First-principles data

## AlBAs2 (space group P-4m2), -1.6% uniaxial strain along [001]
GGA-PBEsol results
total energy per atom referenced to zero strain: 2.194 meV atom⁻¹
stress along the uniaxial loading direction (positive for tension): -2.374 GPa

## CaRh3SnGe (space group P-6m2)
mBEEF results
remark: doubtful: it includes the strain energy of another functional's geometry
ΔEf: -0.74 eV per atom

## Sr2Ta2O7 (space group Cmcm)
r2SCAN+SOC results
computed Eg^dir: 3.439 eV
measured: band gap 4.6 eV (powder)

## PtGe (space group P4/nmm, tetragonal)
optB88-vdW results
V/N: 17.0 A^3/atom
measured: PtGe (Pnma): volume 16.14 Å³/atom (diffraction)

## Ba2LaRuO6 (space group P-1), +1% biaxial strain in the (100) plane
MACE-MPA-0+D3(BJ) (machine-learned potential) results
remark: not the ground state
V/N: 16.0 A^3/atom
measured: unstrained Ba2LaRuO6 (P-1): volume 15.59 Å³/atom (diffraction)

## Li₄CuNBrCl (space group Imm2, orthorhombic)
GGA-PBEsol results
S-wave velocity of the polycrystalline material: 2.703 km/s
Debye temperature (elastic): 354.8 K

## Fe₂Rh (space group Fd3̄m, cubic)
HSE results
remark: doubtful; without LO-TO splitting
highest phonon wavenumber at q = 0 (without LO–TO splitting): 452 1/cm

## NiAs-type BaO (space group P63/mmc), -3% biaxial strain in the (11-20) plane
sX-LDA results
computed band gap: 3.48 eV
measured: unstrained BaO (rocksalt, Fm-3m): band gap 4.0 eV